First-principles data

Calculations on Li8Al6Ti7Nb8WO50 (P1) (no spin) with DFT-r2SCAN yield a cell volume per atom of 11.6 Å³/atom.

Calculations on Al2Zr5O13 (P2/m) with r²SCANh yield an optical dielectric constant of 2.89, a frequency of the lowest-lying optic mode at the zone centre of 34 cm^-1 and a maximum phonon frequency ω_max at Γ (with NAC) of 1140 cm^-1.

With DFT-r2SCAN, we obtain for BaAu2O2 (I4/mmm) a magnetic moment of 0.00 Bohr magnetons per atom.

With DFT-r2SCAN, we obtain for ordered Mg0.25Cd0.75Se (P-43m) an E_form of -0.94 eV atom⁻¹.

With DFT-r2SCAN, we obtain for MnCo3(111) surface (P4/mmm) a specific surface energy of 2.44 J/m2.

With r²SCAN with spin-orbit coupling, we obtain for (NH4)2Pb2BiTe3F3 (R3m) a r2SCAN spin splitting at the valence band maximum of 107 meV, a r2SCAN spin splitting at the conduction band minimum of 397 meV, a CBM k-linear spin-splitting strength (r2SCAN+SOC) of 3.09 eV Å, a Rashba contribution to the spin texture at the conduction band edge (r2SCAN) of 100 % and a fraction of the CBM spin texture along a single axis (r2SCAN) of 50 %.

With r²SCAN, at 300 K with vibrations, we obtain for cobalt arsenide (Pnma) a vibrationally corrected r²SCAN volume at 300 K of 13.37 Å³/atom. As measured, it has a volume of 13.52 Å³/atom (diffraction).

Calculations on BPH6 (R3) with r²SCAN+rVV10 yield a magnetic moment of 0.00 Bohr magnetons per atom.